According to HSE06 hybrid DFT, orthorhombic F8PdSn (Imm2) has a computed energy band gap of 2.92 eV.
According to r²SCAN+rVV10, K2PdBr4 (C2/m) has a computed energy band gap of 1.62 eV. When K2PdBr4 (P4/mmm) is measured, the optical gap is 1.82 eV (single crystal, 8 K, optical absorption).
At the HSEsol level, hexagonal MgNaSb (P63/mmc) shows a computed energy band gap of 0.36 eV.
According to HSE06 hybrid DFT, hexagonal CuLi2P (P63/mmc) has a computed energy band gap of 0.00 eV.
According to HSE06 hybrid DFT, monoclinic F8GePb (C2/m) has a computed energy band gap of 4.79 eV.
According to HSE06 hybrid DFT, orthorhombic F5SbTl2 (Cmcm) has a computed energy band gap of 4.52 eV.
At the DD-r²SCANH with spin-orbit coupling level, tetragonal AcNb2O8Y (I-4) shows a computed energy band gap of 6.38 eV.
According to r²SCANh, RbTaO3 (Pm-3m) has a computed energy band gap of 3.32 eV.
According to HSE06 hybrid DFT, Lu2O3 (Pnma) has a computed energy band gap of 5.68 eV. In experiments on Lu2O3 (Ia-3), the band gap is 5.5 eV (optical edge).
According to HSE06 hybrid DFT, LiYZr2O6 (Pmn21) has a computed energy band gap of 5.44 eV.
At the HSE06 hybrid DFT level, trigonal CsCu3O2 (P-3m1) shows a computed energy band gap of 2.74 eV.
At the r2SCAN meta-GGA level, fcc elemental mercury shows a computed energy band gap of 0.00 eV. In the lab, Hg (solid) shows a band gap of 0 eV (a metal, no gap).
At the r²SCAN+U level, tetragonal Ac3Fe4NdO12 (P42/mmc) (remark: 4f levels left out) shows a computed energy band gap of 2.80 eV.
At the DFT (PBE) level, cubic Co5O8 (F-43m) shows a computed energy band gap of 0.00 eV.
According to an optimally tuned hybrid with spin-orbit coupling, rhombohedral AsIO6 (R-3) has a computed energy band gap of 3.30 eV.
According to r2SCAN meta-GGA, vacancy-ordered double perovskite Cs2SnBr6 (Fm-3m) has a computed energy band gap of 1.83 eV.
According to r²SCAN+rVV10, triclinic BF10PbSb (P1) has a computed energy band gap of 5.66 eV.
At the DFT (PBE) level, wolfram shows a computed energy band gap of 0.00 eV. Measurements on it find a band gap of 0 eV (a metal, no gap).
According to HSE06 hybrid DFT, trigonal potassium aluminium sulfate (P-3) has a computed energy band gap of 8.09 eV.
At the HSE06 hybrid DFT level, Ni2In-type calcium dihydride (P63/mmc) shows a computed energy band gap of 1.52 eV.
According to DD-r²SCANH, orthorhombic potassium magnesium trichloride (Pnma) has a computed energy band gap of 8.35 eV.
At the HSE06 hybrid DFT level, trigonal Mg5N4Sr (P-3m1) shows a computed energy band gap of 2.73 eV.
According to DFT (PBE), tetragonal Br4I2PdRb2 (I4/mmm) has a computed energy band gap of 0.53 eV.
According to HSE06 hybrid DFT, hexagonal ClCoTe (P63/mmc) has a computed energy band gap of 2.01 eV.
At the r²SCAN+rVV10 level, tetragonal BiBrO2Tl (P4/mmm) shows a computed energy band gap of 1.80 eV.
At the HSE06 hybrid DFT level, orthorhombic MgMnSe2 (P2221) shows a computed energy band gap of 2.88 eV.
At the r²SCANh level, zinc blende scandium monophosphide shows a computed energy band gap of 2.48 eV. Experimentally, ScP (Fm-3m) has a band gap of 1.1 eV.
At the DFT (PBE) level, rhombohedral CuO6Sr2Ta (R-3) shows a computed energy band gap of 0.58 eV.
According to DD-r²SCANH, tetragonal sodium fluoborate (P-4) has a computed energy band gap of 15.07 eV.
At the HSE06 hybrid DFT level, rhombohedral Ir2Sn3Te3 (R-3) shows a computed energy band gap of 0.60 eV.
According to r2SCAN meta-GGA, trigonal Al3O2 (P-3m1) has a computed energy band gap of 0.00 eV.
According to r²SCAN+rVV10, hexagonal manganese monosulfide (P63/mmc) has a computed energy band gap of 1.02 eV.